First-principles data

Zr2S3 (C2/m), (001) surface by r²SCAN → surface energy 0.64 J/m²
AuSe (gold monoselenide) (C2/m) by r²SCAN → volume 25.1 Å³ per atom [measured: volume = 23.02 Å³/atom (diffraction)]
Hf1 N1 Ti1 Zn1 (Cmcm) by r²SCAN → density 9.30 g/cm³, energy above competing phases -13 meV/atom, cohesive energy 5.51 eV/atom, states at Fermi level 0.44 per eV per atom
Ca1 F6 Nb1 (R-3m) by r²SCAN (remark: the magnetic order is undecided) → net magnetic moment 0.12 μB per atom
Pd2 Sc1 Sn2 (Pmmn) by r²SCAN → density 8.10 g/cm³, energy above competing phases 12 meV/atom, cohesive energy 4.45 eV/atom, states at Fermi level 0.33 per eV per atom
Ge1 P2 S6 (R3), light: sun, lifetime: 1, gap: G0W0, bands: semilocal by a photovoltaic cell's simulation (drift-diffusion, with G0W0's gap and AMSET on r2SCAN's bands) → cell efficiency in sunlight 10.48 %, open-circuit voltage in sunlight 1.18 V, short-circuit current per watt in sunlight 108 mA/W, fill factor in sunlight 82 %
Hf1 In1 Ir2 (I4/mmm) by r²SCAN → formation energy -0.77 eV per atom
Co1 Si1 Ti1 (Pnma), (2 1 0)-oriented surface by r²SCAN → surface energy 2.37 J/m²
As1 Sc1 Te1 (Pnma), (1 0 1)-oriented surface by r2SCAN+rVV10 → ionization potential 4.44 eV
perovskite iron(II) titanate by r2SCAN+U → formation energy -2.53 eV per atom [measured: FeTiO3 (R-3): formation enthalpy = -1246.4 kJ/mol (298 K)]
Na2 O6 Si2 Zn1 (Fdd2) by HSE06 → calculated least direct gap 5.92 eV
Fe1 Tc1 Ti2 (Fm-3m) by r²SCAN → calculated band gap 0.00 eV
BaAlF5 (barium pentafluoroaluminate) (P212121) by r²SCAN → formation energy -4.07 eV per atom
Mn1 Tl3 (P42/mnm) by r²SCAN → density 10.39 g/cm³, energy above competing phases 154 meV/atom, cohesive energy 2.22 eV/atom, states at Fermi level 0.54 per eV per atom
MnNb2O6 (Pbcn), (311) surface by r²SCAN → surface energy 1.01 J/m²
Ti4VGe3 (P-31m), (0001) surface by r²SCAN → surface energy 1.84 J/m²
Ba2 Co4 La2 O11 (Pmmm) by r2SCAN+U → volume 12.8 Å³ per atom
MoSeS (P-3m1) by r2SCAN+rVV10 → net magnetic moment 0.00 μB per atom
HfSi2O6 (C2/c), (11-1) surface by r²SCAN → surface energy 1.07 J/m²
NaCrSi2O6 (C2/c), (100) surface by r2SCAN+U → surface energy 1.41 J/m²
In2 Rh3 Sn2 (C2/m) by r²SCAN → net magnetic moment 0.00 μB per atom
Li8 O6 Ti1 (P63cm) by HSE06 → calculated least direct gap 6.01 eV
P2 Th1 (Pnma) by r²SCAN → bulk modulus 103 GPa
Rb2AgAs (Cmcm) by HSE06 with spin-orbit coupling → excess of the least direct gap over the band gap by HSE06 with spin-orbit coupling 0.00 eV, narrowing of HSE06's band gap by spin-orbit coupling 0.00 eV